W2Sb3 in #12; PET-MAD-S 1.6 (machine-learned potential); volume: 21.4 Å³/atom
Si4CGe3 in #115; optB88-vdW; density of states within about 0.4 eV of the Fermi level: 0.088 states/eV per atom
V3Te2 in I4/mmm, sheet, 2 layers; r²SCAN+rVV10; density of states within about 0.2 eV of the Fermi level: 0.705 states/eV per atom
RhBa3(100) surface in #63, 10.6-Å-thick slab; r2SCAN; surface energy: 0.51 J/m2
Ag3Pt in #12; PBEsol; volume: 16.1 Å³/atom
CrCu2S4 in #111; LDA; volume: 18.5 Å³/atom
Al3Cu2NiIr2 in #35; HSEsol; density of states within about 0.4 eV of the Fermi level: 0.346 states/eV per atom
1T-SnSSe, nanosheet, 1-layer; GLLB-SC; calculated band gap: 1.89 eV; vs expt.: SnSSe (alloy, P-3m1): band gap 1.59 eV (nanostructure, diffuse reflectance)